First-principles data

BaYPt4 (F-43m) by PET-OMAD-S (machine-learned potential) → volume 19.4 Å³ per atom
PuOs2 (Fd-3m) by PBEsol → volume 17.4 Å³ per atom [experimental value: volume = 17.79 Å³/atom (diffraction)]
AgMgPt4 (F-43m) by r2SCAN → volume 17.1 Å³ per atom
K2NiF4-type calcium orthogermanate, -0.75% biaxial strain parallel to (100) by PBEsol → volume 11.5 Å³ per atom [experimental value: unstrained Ca2GeO4 (Pnma): volume = 14.46 Å³/atom (295 K, diffraction)]
Ca3Y (Cmmm), at a pressure of 6 GPa by WC → volume 30.1 Å³ per atom
Pt5Ge (C2/m) by PBEsol → volume 15.1 Å³ per atom
CdBi2 (P-3m1) by PBEsol+D3 → volume 29.0 Å³ per atom
rock-salt yttrium nitride (Fm-3m), under uniaxial strain of +1.5% in the [001] direction by TM → volume 14.7 Å³ per atom [experimental value: unstrained YN (Fm-3m): volume = 14.50 Å³/atom (diffraction)]